r²SCAN run on La3SnO6 [R-3], Mössbauer signal from 119Sn nuclei finished: ⟨δ⟩ relative to CaSnO3 or SnO2 = 2.22 mm/s
r²SCAN run on Hf5GaSb3 [P63/mcm] finished: width of the energy range where the principal components of Re ε differ in sign = 0.00 eV, average interband contribution to Im(ε) in the 800–2500 nm range = 44
r²SCAN run on Ca2AgAl7 [P4mm] finished: atomic volume = 21 Å³ per atom
r²SCAN run on HfNi2P2 [P-3m1] finished: Ni–P nearest-neighbor distance = 2.21 Å, Hf–P nearest-neighbor distance = 2.65 Å
r²SCAN run on AuF2 [I4/mcm] finished: electron density-of-states effective mass = 3.7 m₀, N_c at 300 K = 1.8e+20 cm^-3, gap to the next-higher conduction band = 0.00 eV, hole effective mass = 3.7 m₀, m_dh* = 6.0 m₀, hole effective density of states (Nv) at 300 K = 3.7e+20 cm^-3
r²SCAN run on PtCu2Au [Fm-3m] finished: electronic density of states at the Fermi level N(E_F) = 0.31 per eV per atom
r2SCAN+rVV10 run on cubic potassium hexabromoplatinate(IV) finished: m_e* = 0.45 m₀
HSE06 run on Rb3CdB5O10 [P21/c] finished: calculated VBM–CBM gap = 5.5 eV
r²SCAN run on Ti4RhPt3 [Pm] finished: mean Bader atomic volume of titanium = 9.7 Å^3, mean Bader atomic volume of rhodium = 20.2 Å^3, mean Bader atomic volume of platinum = 22.6 Å^3
r2SCAN+rVV10 run on Ag2HgSnSeS3 [Cm] finished: elastic constant C46 = 0.4 GPa
r²SCAN run on YMgSn [Pnma] finished: magnitude of m_s(Y) with SOC = 0.22 μB, total spin magnetic moment with spin-orbit coupling = 0.58 μB per formula unit
r²SCAN run on Mg4Ni3Cu [P4/mmm] finished: size of the Cu NMR quadrupolar coupling C_Q = 1.56 MHz, maximum copper nuclear quadrupole resonance (NQR) frequency = 0.779 MHz
r²SCAN run on Sc2Au [P-62m] finished: ρλ product along the least favorable axis = 44.3 ×10⁻¹⁶ Ω m²
r2SCAN+rVV10 run on NaInTe2 [I4/mcm] finished: In 5s PDOS per atom integrated over occupied states = 1.1, barycentre of the filled part of the In 5s band referenced to the valence band edge E_v = -5.68 eV, In 5p PDOS per atom integrated over occupied states = 1.8, Te 5s PDOS per atom integrated over occupied states = 1.8, barycentre of the filled part of the Te 5s band referenced to the valence band edge E_v = -10.47 eV, Te 5p PDOS per atom integrated over occupied states = 4.6
r²SCAN run on La2FeSn2 [C2/m] finished: largest local spin moment inside an integration sphere = 2.98 μB
r²SCAN run on LaRuGeF [P4/nmm], 99Ru Mössbauer spectrum finished: Ru isomer shift relative to Ru metal = -0.41 mm/s, Ru quadrupole coupling constant = 0.62 mm/s, Ru-site V_zz = 7.99 ×10²¹ V/m², ruthenium electric field gradient (EFG) asymmetry parameter = 0.00
HSE06 run on barium titanium selenide (BaTiSe3) [Cc] finished: calculated minimum direct energy gap = 0.60 eV, calculated SOC-corrected band gap = 0.61 eV, calculated direct gap E_g,dir with spin-orbit coupling included = 0.61 eV; vs measured: BaTiSe3 (P31c): band gap = 0.2 eV (lowest absorption edge in polarised infrared transmission)
r²SCAN run on K2HgPdF6 [P21/c] finished: average QTAIM charge of K = 0.90 e, average QTAIM charge of Hg = 1.29 e, average QTAIM charge of Pd = 1.08 e, average QTAIM charge of F = -0.70 e
r2SCAN+rVV10 run on Ba2SrCaSb2O [Immm] finished: atomic volume = 31 Å³ per atom
r²SCAN run on La2Ni4RhGe3 [P-4m2] finished: Rh 4d PDOS per atom integrated over occupied states = 8.4, mean energy of the filled rhodium 4d states measured from the Fermi level = -2.44 eV, Ge 4s PDOS per atom integrated over occupied states = 1.4, mean energy of the filled germanium 4s states measured from the Fermi level = -9.04 eV, Ge 4p PDOS per atom integrated over occupied states = 3.1, mean energy of the filled germanium 4p states measured from the Fermi level = -3.27 eV
r²SCAN run on Fe2Ni6Ga [C2/m] finished: Fe 3d partial density of states at the Fermi level per eV per Fe atom = 0.65, Ni 3d partial density of states at the Fermi level per eV per Ni atom = 0.68, Ga 4s partial density of states at the Fermi level per eV per Ga atom = 0.070, Ga 4p partial density of states at the Fermi level per eV per Ga atom = 0.26
r2SCAN+U shifted to the HSE06 gap run on cerium tantalate (CeTaO4) [I41/a] finished: refractive index at 589 nm (E ⊥ c) = 2.00, RI at 589 nm (along c) = 1.97
r2SCAN+rVV10 run on Na2In2TeS3 [C2] finished: atomic volume = 28 Å³ per atom
r²SCAN run on Cs2KSn2F7 [C2/m] finished: hole effective mass along b = 2.2 m₀, hole effective mass m_h* at 23° to the [10−1] axis = 2.7 m₀, hole effective mass m_h* at 4° to the [101] axis = 5.0 m₀